When Ga1 Sc1 Zn2 (P4/mmm) is calculated with optB86b-vdW, the volume is 16.5 Å³/atom.
When LaRh2B2N (I4/mmm) is calculated with DFT (r2SCAN) (remark: without LO-TO splitting), the ω_max(Γ) is 1132 cm^-1.
We ran mBJ on O2 Po1 (Fm-3m) ((001) in-plane biaxial strain of +3%, no out-of-plane cell relaxation) and found that its calculated minimum direct band gap is 3.081 eV.
We ran optB88-vdW on cubic perovskite RbCaBr3 and found that its volume is 36.0 Å³/atom.
We ran PET-MAD-S 1.6+D3(BJ) (machine-learned potential) on S2 Te1 (C2) ([001]–[010] shear strain: +4.5%) (remark: doubtful: it relaxed to a cell whose proportions differ from the given one's by over 8%; without LO-TO splitting) and found that its ω_max(Γ) is 413 cm^-1.
We ran PET-OMAD-S+D3(BJ) (machine-learned potential) on β-InSe (P63/mmc) (+1% uniaxial strain along [11-20], other dimensions held) (remark: without LO-TO splitting) and found that its ω_max(Γ) is 227 cm^-1. In the lab, unstrained InSe (P63/mmc) shows a highest zone-centre phonon of 227 cm⁻¹ (micro-Raman at room temperature).
When Au1 Li1 S1 (Cmme) is calculated with EV93, the calculated E_gap is 1.82 eV.
When Au1 Ca1 Li1 (Imm2) is calculated with DFT (r2SCAN), the calculated E_gap is 0.00 eV. Measurements on Au1 Ca1 Li1 (Pnma) find a band gap of 0 eV (metallic, no gap).
We ran DFT (PBEsol) on Zr2V3Cr (R-3m) and found that its calculated E_gap is 0.00 eV.
We ran hybrid DFT (HSE06) on V1 W1 (Fd-3m) (+0.75% (111) biaxial strain) and found that its calculated E_gap is 0.00 eV.
We ran GLLB-SC on Mg1 Se4 Zn3 (P-43m) and found that its hole effective mass (harmonic mean over directions) is 0.345 m_0.
When Hf2GaAs3 (P-4m2) is calculated with DFT (LDA), the density of states N(E) averaged over approximately EF ± 0.2 eV is 0.338 states/eV per atom.
When NaLaIn2Cl6 (R3) is calculated with DFT (r2SCAN), the enthalpy of formation is -1.88 eV per atom.
When CaSc3N (Pm-3m) is calculated with hybrid DFT (HSE06), the enthalpy of formation is -0.43 eV per atom.
When O6 Ru1 Sr1 Te1 (P312) (at 20 GPa) is calculated with r2SCAN+D3(BJ), the net spin moment is 0.22 μB/atom.
We ran PET-OMat-S (machine-learned potential) on Cr1 Hf4 N4 Ti1 Zr2 (Imm2) and found that its volume is 14.6 Å³/atom.